DFT results

monoclinic Sr2ZnPBi (P21/m, #11) | M06-SX | computed smallest direct gap 0.845 eV
In2Al3N5 (R3m), +2% biaxial strain in the (0001) plane, other dimensions held | DD-RSH-CAM | computed smallest direct gap 2.436 eV
Cd3Se2Te (P3m1), -1.5% biaxial strain in the (0001) plane | rSCAN | computed smallest direct gap 0.458 eV
monoclinic NbOCl2Br (C2/m, #12), under an applied pressure of 8 GPa | LDA | computed smallest direct gap 1.853 eV
Rb2TiCl2I4 (C2/m) | DD-r2SCANH | computed smallest direct gap 2.732 eV
rhombohedral Mg5STe4 (R3m, #160) | r²SCAN | computed smallest direct gap 2.488 eV
GaAl3P2As2 (Pmm2) | LDA | computed smallest direct gap 1.304 eV
monoclinic InB3N4 (Cm, #8), +1% (001) biaxial strain | revTPSS | computed smallest direct gap 0.747 eV
orthorhombic ScTaO4 (scandium tantalate) (Cmc21, #36) | HSE06 | computed smallest direct gap 5.143 eV
trigonal NaLiMgSe2 (P3m1, #156), at the lattice parameters of NaLiMgS2 | r²SCAN | computed smallest direct gap 3.344 eV
tetragonal Ga2AlP2As (I-4m2, #119), under an applied pressure of 3 GPa | HSE06 | computed smallest direct gap 2.336 eV
monoclinic SnHf2S2Se4 (C2, #5) | HSE06 | computed smallest direct gap 1.279 eV
monoclinic AgZnInS3 (Cm, #8) | MS2 | computed smallest direct gap 0.730 eV
tetragonal rutile stannic oxide, +1.2% axial strain in the [100] direction | HSE06 | computed smallest direct gap 2.839 eV; vs lab value: unstrained SnO2 (rutile, P42/mnm): band gap = 3.8 eV (powder, UV-vis-NIR diffuse reflectance)
monoclinic Li2GeI4 (C2/m, #12), at the lattice parameters of Li2SnI4 | HSE06 | computed smallest direct gap 3.354 eV
ideal β-cristobalite gallium orthophosphate | HSE06 | computed smallest direct gap 6.453 eV; vs lab value: GaPO4 (P3121): band gap = 7.1 eV